| Compound | Space group | System | Method | Remark | Result | measured |
|---|---|---|---|---|---|---|
| Ba2CeSnO6 | P4/mmm | - | MACE-MPA-0 (machine-learned potential) | - | E_f -2.82 eV atom⁻¹ | - |
| MoTiZr2N4 | #119 | +2% biaxial strain in the (001) plane, other dimensions held | DFT (LDA) | - | near-Fermi-level density of states (DOS, window half-width ≈ 0.2 eV) 0.593 states/eV per atom | - |
| SnAgMgLi | #216 | - | optB88-vdW | - | lowest Γ-point phonon frequency excluding acoustic modes (imaginary reported as negative) 112.9 cm-1 | - |
| TiWHf2O8 | #35 | - | optB88-vdW | doubtful: it includes the strain energy of another functional's geometry | E_f -3.23 eV atom⁻¹ | - |
| MgCaAsI | #25 | - | DFT-PBEsol | - | calculated Eg (direct) 1.268 eV | - |
| PdNa2C2 | #164 | -1% biaxial strain in the (0001) plane | DFT-PBE | - | electron band mass 0.23 m_0 | - |
| SrZn2 | Imma | on the lattice of LaZn2 | SCAN | - | calculated band-gap energy 0.00 eV | - |
| Cu3TeS3Cl | #160 | -0.5% biaxial strain in the (11-20) plane | DFT-PBE | without LO-TO splitting | highest optical phonon frequency at Γ 333 cm-1 | unstrained Cu3TeS3Cl (R3m): highest zone-centre phonon 359 cm⁻¹ (powder, Raman) |